Simulation summary

Formula, Symmetry, Functional, Result, experiment
Ca2AuGa, Amm2, r2SCAN, 400–700 nm absorption cross section per volume of a sphere in water in the small-particle limit 39 μm²/μm³; 700–1350 nm absorption cross section per volume of a sphere in water in the small-particle limit 6.0 μm²/μm³, -
AgPS₃, C2/m, r2SCAN, Pugh ratio (K/G) 2.06; longitudinal sound velocity 2.79 km s⁻¹; S-wave velocity V_S 1.51 km s⁻¹; average sound velocity 1.69 km s⁻¹; Debye temperature 179 K; minimum lattice thermal conductivity κ_min 0.41 W m⁻¹ K⁻¹, -
SrPdPtIn₅, Imm2, r2SCAN, 44 component of the elastic stiffness tensor in Voigt notation 32.1 GPa; 55 component of the elastic stiffness tensor in Voigt notation 28.6 GPa; 66 component of the elastic stiffness tensor in Voigt notation 37.7 GPa, -
Na₃Dy₃PaS₈, R-3m, r2SCAN, net magnetic moment excluding 4f moments 1 μB per formula unit; non-4f contribution to the magnetisation 0.032 T, -
Rb2RaU2O7, I4/mmm, r2SCAN+U, Bader volume averaged over Rb sites 26.8 Å^3; Bader volume averaged over Ra sites 25.8 Å^3; Bader volume averaged over U sites 15.4 Å^3; Bader volume averaged over O sites 15.9 Å^3, -
Ba₂LaRh, R3m, r2SCAN, position of the reflectivity dip 480 nm; reflectance at the dip 42 %, -
Mg₁₄NiZn, Amm2, r2SCAN, interband ε_2 at 0.5 eV 82; interband ε_2 at 0.75 eV 69; interband ε_2 at 1 eV 88; interband ε_2 at 1.25 eV 65; interband ε_2 at 1.5 eV 42; interband ε_2 at 2 eV 17, -
LaRh₂GeSb, P4/nmm, r2SCAN, N(E_F) 0.55 per eV per atom, -
Sr3Au, P4/mmm, r2SCAN, average volume per atom 40.4 Å3/atom, -
RbFe(HPO₃)₂, P6₃mc, r2SCAN+U, G 28.8 GPa; modulus of elasticity in tension 72.8 GPa; Poisson's coefficient ν 0.26; calculated density 3.16 g/cm^3; bulk modulus 37.2 GPa; universal anisotropy index A^U 3.7, -
Tl₂Hg₃Te₄, C2/c, r2SCAN+rVV10, calculated SOC-corrected minimum direct gap 0.82 eV, optical gap 0.9 eV (at an unstated temperature)
FePt₃Cu₂, Cmmm, r2SCAN, EFG V_zz (Fe) -2.21 ×10²¹ V/m²; (V_xx − V_yy)/V_zz at the Fe site 0.28, -
BaTi₄O₆, Pmm2, r2SCAN+U, band gap pressure coefficient -11.9 meV/GPa; calculated change in band gap per unit volumetric strain 2.08 eV; calculated rate of change of the minimum vertical gap with the natural logarithm of volume 1.47 eV; d ln μ/d ln V of the magnetic moment μ 1.77; bulk modulus 174 GPa, -
YMg₁₄Co, Pm, r2SCAN, calculated band gap 0.00 eV, -
Ag₂Mg₂F₇, Fd-3m, r2SCAN, average spin moment m_s per Ag site including the moments it induces 0.50 Bohr magnetons, -
La₂Pd₄InSi₃, P-4m2, r2SCAN, mean Bader charge on lanthanum atoms 1.61 e; mean Bader charge on palladium atoms -0.93 e; mean Bader charge on indium atoms 0.34 e; mean Bader charge on silicon atoms 0.05 e, -
Cs2NaPuCl6, Fm-3m, r2SCAN+U, magnetization M 0.50 Bohr magnetons per atom, -
Hf3Rh4Zn, P4/mmm, r2SCAN, closest Hf–Rh contact distance 2.76 Å; closest Rh–Zn contact distance 2.77 Å, -
Ti3MoCo2, P4/mmm, r2SCAN, N(E_F) 0.70 per eV per atom, -
KZnTiSe₃, P2₁/m, r2SCAN+rVV10, calculated band gap 0.00 eV, -
Gd3Si2S8Br, C2/c, r2SCAN, Pugh ratio (K/G) 3.01; longitudinal sound velocity 4.19 km s⁻¹; S-wave velocity V_S 2.01 km s⁻¹; average sound velocity 2.26 km s⁻¹; Debye temperature 239 K; minimum lattice thermal conductivity κ_min 0.57 W m⁻¹ K⁻¹, -
CaSi₂B₂O₈, P-1, r2SCAN shifted to the HSE06 gap, refractive index extrapolated to infinite wavelength 1.74; optical dielectric constant 3.04; refractive index n (λ = 589 nm) 1.75; birefringence in the long-wavelength limit 0.010; Δn at 589 nm 0.010; V_d 96, "CaSi2B2O8 (danburite): refractive index 1.633 (single crystal, at 589 nm, mean of principal indices); CaSi2B2O8 (danburite, Pnma): size of the birefringence 0.006 (single crystal, at 589 nm)"
SrAg₂NpCl₈, P-1, r2SCAN+rVV10, E above hull 56 meV atom⁻¹; cohesive energy 3.79 eV atom⁻¹; calculated density 4.21 g/cm^3; ΔE_f with SOC -1.816 eV atom⁻¹, -
MgMn₂Au₄Al, P4/mmm, r2SCAN, magnitude of the Al quadrupole coupling constant 0.976 MHz; highest Al NQR frequency 0.293 MHz, -